Computed values

[HSE06] PdPtH₆ (palladium platinum hydride) (No. 148): frequency of the lowest Γ-point optical mode (negative values denote imaginary frequencies) = 148.9 cm^-1
[r2SCAN] Sc₂MoSi₅ (scandium molybdenum silicide) (No. 107): DOS within ~0.2 eV of E_F = 0.508 states/eV per atom
[DD-PBE0] FrRb2TaO4 (I-42m), +2% biaxial strain in the (001) plane: computed smallest valence-to-conduction band gap at the same k-point = 6.562 eV
[r2SCAN] alpha-lithium oxide, under uniaxial strain of +4.5% in the [001] direction: E(ε) − E(0) = 10.49 meV/atom, σ_uniaxial (tensile > 0) = 9.282 GPa
[r2SCAN+D3(BJ)] α-bismuth telluride, under uniaxial strain of -3.6% in the [1-100] direction: average volume per atom = 35 A^3/atom [observed: unstrained Bi2Te3 (R-3m): volume 33.87 Å³/atom (diffraction)]
[LDA] CdY₃N (cadmium yttrium nitride) (No. 47) (remark: without LO-TO splitting): top zone-centre optical mode = 438 cm^-1
[optPBE-vdW] PbLaS₂F (No. 129): average volume per atom = 25 A^3/atom
[DD-RSH-CAM] CuAgZnGeS₄ (No. 82): computed energy band gap = 2.1 eV
[r2SCAN] CMn₂ (No. 164) (remark: without LO-TO splitting): top zone-centre optical mode = 579 cm^-1
[r2SCAN] stannite copper cadmium tin sulfide (No. 121), under uniaxial strain of -1.2% in the [001] direction (remark: without LO-TO splitting): top zone-centre optical mode = 347 cm^-1
[r2SCAN] ordered Hf₀.₅Ti₀.₅SiO₄ (No. 21), under uniaxial strain of -0.75% in the [010] direction: average volume per atom = 11 A^3/atom
[HSE06] KLuTe₂ (potassium lutetium telluride) (No. 166): electron effective mass = 0.41 m0
[r2SCAN+rVV10] Rh-Au-Sn compound RhAuSn₂ (No. 164) (remark: doubtful): average Fermi velocity = 8.817 10⁵ m/s
[HSE06] Ag2HgSiO4 (I-42m) (remark: doubtful): computed smallest valence-to-conduction band gap at the same k-point = 1.453 eV
[MACE-MPA-0 (machine-learned potential)] Zr₃Nb₂WN₆ (zirconium niobium tungsten nitride) (No. 156): bulk modulus = 272 GPa
[r2SCAN] CaIn2P2 (R-3m) (remark: without LO-TO splitting): top zone-centre optical mode = 286 cm^-1
[r2SCAN] MgAg₂SnS₄ (magnesium silver tin sulfide) (No. 111) (remark: without LO-TO splitting): top zone-centre optical mode = 343 cm^-1
[LDA (VWN)] SrZnP (C2/m), on the lattice of CaZnP: computed energy band gap = 0.7 eV
[r2SCAN] magnesium indium sulfide (No. 82) (remark: doubtful): m_h* (harmonic average over directions) = 0.604 m0
[r2SCAN] B1 tantalum carbide (remark: doubtful): ρ(300 K) = 20 μΩ·cm [observed: resistivity 30 μΩ cm (fcc, 293 K)]
[LDA] CaY2Pt3 (P4/mmm): computed energy band gap = 0.0 eV
[MS2] MgSc2C (R-3m): average volume per atom = 19 A^3/atom
[r2SCAN] Y-Sc-Au compound YSc₂Au₃ (No. 123): ρλ along the c-axis = 21.69 10⁻¹⁶ Ω m²
[PBEsol] Ba₃Sr₄O₇ (barium strontium oxide) (No. 71), under uniaxial strain of -2.4% in the [001] direction: E(ε) − E(0) = 3.972 meV/atom, σ_uniaxial (tensile > 0) = -2.878 GPa
[PBEsol] LiHfNO (No. 59): average volume per atom = 11 A^3/atom
[HSE06] AlB2-type chromium diboride, +1.5% [1-100]/[11-20] shear strain: DOS within ~0.2 eV of E_F = 0.172 states/eV per atom, spin polarisation in the vicinity of the Fermi level = 6.92 %, largest on-site spin moment = 2.473 μB, E(ε) − E(0) = 1.560 meV/atom, shear stress σ_s = 4.164 GPa [observed: CrB2 (P6/mmm): ordered moment 0.5 μB (for Cr, in a cycloidal order, by neutron scattering, on a very thin sample)]
[r2SCAN] LuScNb₂O₈ (lutetium scandium niobium oxide) (No. 119): electron effective mass = 1.07 m0
[PBEsol] RbI₂ (rubidium iodide) (No. 12), at the lattice parameters of CsI₂: average nearest-neighbor distance ⟨d_NN⟩ = 3.252 angstrom, ⟨d_NN⟩ (Rb site, 9-fold coordination) = 3.957 angstrom
[r2SCAN+D4] Al2Si2O7 (C2/m): average volume per atom = 10 A^3/atom
[M06-SX] La₂STeH₂ (No. 164): computed energy band gap = 2.6 eV
[PBEsol] Sc₃SnC (scandium tin carbide) (No. 221): electron-phonon coupling constant λ = 0.174, electronic MFP λ_e (T = 300 K) = 8.686 nm
[vdW-DF-C09] Sr2STe (P4/mmm), on the lattice of Ba2STe (remark: without LO-TO splitting): top zone-centre optical mode = 141 cm^-1